Calculated properties

[rev-vdW-DF2] CdZnTe2 (P3m1): calculated smallest direct gap = 0.515 eV
[GLLB-SC] ordered GaTe0.5Se0.5 (Cm, monoclinic): calculated smallest direct gap = 1.822 eV; vs expt.: GaTe0.5Se0.5 (alloy, monoclinic, C2/m): band gap = 1.8 eV (nanostructure, photoluminescence)